We ran PET-OMAD-S (machine-learned potential) on rutile-type silica (at p = 16 GPa) and found that its bulk modulus is 358 GPa. Experiment gives SiO2 (rutile, P42/mnm) at ambient pressure a bulk modulus of 298 GPa (300 K). We ran Stillinger-Weber (force field) on wurtzite zinc selenide and found that its bulk modulus is 63 GPa. Experiment gives ZnSe (cubic ZnS type, F-43m) a bulk modulus of 60 GPa (mean cation polyhedral modulus, equals crystal's by symmetry). When AuGaPAs (space group P3m1, #156) is calculated with PBEsol, the bulk modulus is 81 GPa. When ordered NaBr$_{0.75}$Cl$_{0.25}$ (space group Pm$\bar{3}$m, #221) is calculated with PET-OMAD-S (machine-learned potential), the bulk modulus is 22 GPa. We ran PET-OMAD-S (machine-learned potential) on zinc-blende cadmium sulfide (at p = 2 GPa) and found that its bulk modulus is 69 GPa. Measurements on CdS (P63mc) at ambient pressure find a bulk modulus of 61.5 GPa. When TiNiSb (space group F$\bar{4}$3m, #216) is calculated with PBEsol, the bulk modulus is 140 GPa. We ran PBEsol on half-Heusler LuPtSb (space group F$\bar{4}$3m, #216) and found that its bulk modulus is 116 GPa. When B1 potassium hydride is calculated with PBEsol, the bulk modulus is 15 GPa. In the lab, KH (Fm-3m) shows a bulk modulus of 15.6 GPa (powder, high-pressure X-ray diffraction). When Ba4SeS3 (space group Pm-3m) is calculated with PBEsol, the bulk modulus is 45 GPa. When cubic cadmium telluride (at p = 6 GPa) is calculated with PBEsol, the bulk modulus is 68 GPa. Measurements on CdTe (cubic, F-43m) at ambient pressure find a bulk modulus of 42.4 GPa (298 K). When TaWGe$_{4}$ (space group P4/mmm, #123) is calculated with r2SCAN, the bulk modulus is 176 GPa. We ran PET-OMAD-S (machine-learned potential) on Y$_{4}$PS$_{3}$ (space group Pm$\bar{3}$m, #221) and found that its bulk modulus is 91 GPa.